First-principles data

BiFe3O6 [Cmcm] by PBE+U -> mean atomic volume 13.9 A^3/atom
monoclinic ordered Ga0.5In0.5As0.25Sb0.75 [Pm, No. 6] by MACE-MPA-0 (machine-learned potential) (remark: without LO-TO splitting) -> maximum zone-center phonon frequency (no LO-TO splitting) 214 1/cm
rhombohedral GeHfCSn [R3m, No. 160] by DFT-LDA -> mean atomic volume 19.3 A^3/atom
trigonal Al3P2As [P3m1, No. 156], [0001] axis strained uniaxially by -1.2% by DFT (PBE) -> E(ε) − E(0) 1.353 meV/atom, uniaxial tensile stress (negative in compression) -1.664 GPa
rhombohedral ordered MgGe0.5Si0.5O3 [R3, No. 146], +4.5% [11-20]/[0001] shear strain by DFT (PBE) -> mean NN distance 1.858 Å, minimum first-shell distance around O 1.783 Å, maximum first-shell O–neighbour separation r_max 2.283 Å
monoclinic ordered Sn0.5Ge0.25Si0.25O2 [P2/m, No. 10], (001) in-plane biaxial strain of +3% by DFT (PBE) -> hole conductivity effective mass (directional harmonic mean) 2.039 m₀
wurtzite GaN by DFT (PBEsol) -> ρ_calc 6.107 g/cm3, mean NN distance 1.946 Å, lattice parameter a 3.184 Å, c-axis lattice parameter 5.187 Å, ⟨d⟩ from the N site to its 4 NNs 1.948 Å; vs lab value: density 6.1 g/cm³ (wurtzite, 300 K), a = 3.189, c = 5.185 Å (hexagonal)
Ta6WB7 [C2/m], on the lattice of Ta6WC7 by r2SCAN meta-GGA -> mean NN distance 2.217 Å, ⟨d⟩ from the B site to its 6 NNs 2.227 Å
tetragonal rubidium copper aluminum nitride RbCuAlN2 [P-4m2, No. 115] by DFT-LDA -> mean atomic volume 16.1 A^3/atom
hexagonal Al2GaBN4 [P-6m2, No. 187], at a pressure of 3 GPa by PBE+D3(BJ) -> mean atomic volume 11.1 A^3/atom
monoclinic hafnium tin oxide HfSnO4 [P21/m, No. 11], P21/m-ordered, unlike-pair fraction 60% by LAK (remark: doubtful: it includes the strain energy of another functional's geometry) -> enthalpy of formation -2.87 eV per atom
GeC3Si6 [Cm], +2% biaxial strain in the (001) plane by DFT (PBEsol) -> maximum first-shell C–neighbour separation r_max 2.050 Å, relative change in the (001) interplanar spacing -1.384 %
orthorhombic intermetallic AgCo2Ni [Pmm2, No. 25] by DFT (PBEsol) -> electronic DOS in a window of about ±0.2 eV centered on the Fermi energy 1.202 states/eV per atom, average Fermi velocity 2.327 10⁵ m/s, spin polarization P close to the Fermi level -71.65 %, maximum local spin moment 1.870 μB
rhombohedral ordered Cs0.5Li0.5Cl0.5Br0.5 [R3m, No. 160] by DFT (PBE) -> theoretical energy band gap 4.21 eV
KLaHf2O6 [I-42m], +3% uniaxial strain along [001] by r2SCAN+D3(BJ) -> lowest optical phonon frequency at Γ (imaginary shown as negative) -55.75 1/cm
hexagonal intermetallic Na2AgSn [P63/mmc, No. 194], uniaxial ε_[0001] = +2.25%, ε⊥ = 0 by DFT (PBEsol) -> electronic DOS in a window of about ±0.2 eV centered on the Fermi energy 0.553 states/eV per atom
orthorhombic barium zirconium germanide BaZrGe2 [Pmn21, No. 31], [010] axis strained uniaxially by +2% by DFT-LDA -> lattice parameter a 3.852 Å, length of lattice vector b 8.839 Å, c-axis lattice parameter 5.469 Å, ρ_calc 6.668 g/cm3, mean NN distance 2.759 Å, minimum first-shell distance around Ge 2.590 Å
MoSn3S8 [Pm] by rev-vdW-DF2 -> ⟨d⟩ from the Mo site to its 6 NNs 2.449 Å
AuInSSe [R3m] by PET-MAD-S 1.6 (machine-learned potential) -> mean atomic volume 21.2 A^3/atom
PtSnWSe6 [P3m1], at 2 GPa by rev-vdW-DF2 -> lattice parameter a 3.654 Å, c-axis lattice parameter 16.94 Å, ρ_calc 8.232 g/cm3, mean NN distance 2.596 Å, minimum first-shell distance around Sn 2.685 Å, maximum first-shell Sn–neighbour separation r_max 2.689 Å
orthorhombic intermetallic Ni6InPb [Pmm2, No. 25] by DFT (PBE) -> maximum local spin moment 0.000 μB
cubic In2Ba6NF [Fm-3m, No. 225] by PET-MAD-S 1.6 (machine-learned potential) -> mean atomic volume 34.4 A^3/atom
tetragonal cobalt platinum silicide CoPtSi2 [P4/mmm, No. 123] by DFT (PBEsol) -> electronic DOS in a window of about ±0.2 eV centered on the Fermi energy 0.605 states/eV per atom, average Fermi velocity 5.054 10⁵ m/s
B2 RuTa [Pm-3m] by DFT (PBEsol) -> mean atomic volume 15.5 A^3/atom; vs lab value: volume 16.19 Å³/atom (diffraction)